formula  symmetry  system  functional  remark  calculated band gap [eV]  observed
Cs$_2$AuBr  R3m  -  DFT-HSE06  -  3.32  -
Cs$_3$TlF$_4$  R3m  (0001)-plane biaxial strain: +2%  GW (G0W0@r²SCAN)  -  6.70  -
Bi3Tl3Se2STe3  Cm  -  DFT (LDA)  doubtful: the gap is so narrow that the bands may be crossed or inverted  0.13  -
TiGeS2Se2  P-3m1, trigonal  -  DFT (LDA)  -  0.00  -
α-PbO2  Pbcn  +3.6% shear strain between [001] and [100]  DFT-HSE06  -  0.38  unstrained PbO2 (β, P42/mnm): optical gap = 1.7 eV
Mg$_6$SSe$_5$  C2/m  -  DFT (LDA)  -  1.81  -
zinc blende BP  F-43m  shear strain of +3% between the [001] and [110] directions  EV93  -  1.23  unstrained BP (F-43m): band gap = 2.2 eV (powder, optical spectroscopy)
ordered Sc$_{0.25}$In$_{0.5}$Al$_{0.25}$N  Cmmm  -3% uniaxial deformation along [001]  DD-RSH-CAM  -  2.19  -